Calculated properties

D022 VPd₃ / PBEsol / net magnetization 0.08 Bohr magnetons per atom
Fe (Fm3̄m) / PBEsol / electronic density of states near the Fermi level (within about 0.2 eV) 1.615 states/eV per atom / mean Fermi speed 3.802 10⁵ m/s / spin polarization near the Fermi level -8.30 % / isotropic shear modulus μ (Hill approximation) 193.4 GPa / modulus of elasticity (Hill average) 479.2 GPa; vs experiment: Fe (Im-3m): shear modulus = 81.2 GPa (polycrystal, 10 MHz pulse-echo), Young's modulus = 197 GPa (refined iron)